Computed values

ferroelectric LiTaO₃ in R3c
functional: BLYP
lattice parameter a: 5.232 Å
c-axis length: 14.052 Å
experimental value: a = 5.153, c = 13.755 Å (rhombohedral)

B2 ZrCo in Pm-3m
functional: r2SCANh
lattice parameter a: 3.231 Å
experimental value: a = 3.181 Å (diffraction)

Cs₂Ba₃(P₂O₇)₂ in P2₁2₁2₁
functional: r2SCAN+rVV10
lattice parameter a: 8.981 Å
b-axis lattice constant: 9.513 Å
c-axis length: 18.692 Å
experimental value: a = 9.017, b = 9.606, c = 18.689 Å (296 K, diffraction, on the paper's own axes)

K₃NaSn₃Se₈ in P4/nbm
functional: PBEsol
lattice parameter a: 8.087 Å
c-axis length: 13.697 Å

SrFe₂As₂ in I4/mmm
functional: revPBE
lattice parameter a: 3.989 Å
c-axis length: 12.345 Å
experimental value: a = 3.92, c = 12.36 Å (tetragonal, 298 K)

aragonite-type BaCO₃
functional: vdW-DF3-opt2
lattice parameter a: 6.309 Å
b-axis lattice constant: 5.329 Å
c-axis length: 8.913 Å
experimental value: a = 6.434, b = 5.315, c = 8.904 Å (diffraction, on the paper's own axes)

Co₃S₄ in Fd-3m
functional: r2SCANh
lattice parameter a: 9.516 Å
experimental value: a = 9.416 Å (spinel)

C15 LaIr₂
functional: optB86b-vdW
lattice parameter a: 7.688 Å
experimental value: a = 7.694 Å (single crystal, single-crystal X-ray diffraction)

monticellite (CaMgSiO₄) in Pnma
functional: PBE0
lattice parameter a: 11.126 Å
b-axis lattice constant: 6.365 Å
c-axis length: 4.816 Å
experimental value: a = 11.105, b = 6.381, c = 4.821 Å (diffraction, on the paper's own axes)

C40 VSi₂ in P6₄22
functional: r2SCAN+rVV10
lattice parameter a: 4.523 Å
c-axis length: 6.318 Å
experimental value: a = 4.562, c = 6.359 Å (hexagonal, CrSi2 type)

Zr₃Al in Pm-3m
functional: r2SCAN+rVV10
lattice parameter a: 4.364 Å
experimental value: a = 4.372 Å (Cu3Au type)

B2 ScRu in Pm-3m
functional: PBEsol
lattice parameter a: 3.167 Å
experimental value: a = 3.203 Å (experimental lattice constant quoted from earlier work)